DFT results

Compound; Theory; Electron mobility averaged over all directions at 300 K [cm²/Vs]; Direction-averaged hole drift mobility at 300 K [cm²/Vs]; experimental value
zinc-blende gallium phosphide; PBEsol on HSE06 bands+SOC; 280.0; 237.3; electron mobility = 190 cm²/(V s) (300 K, Hall mobility, highest experimental value), hole mobility = 135 cm²/(V s) (295 K, Hall mobility)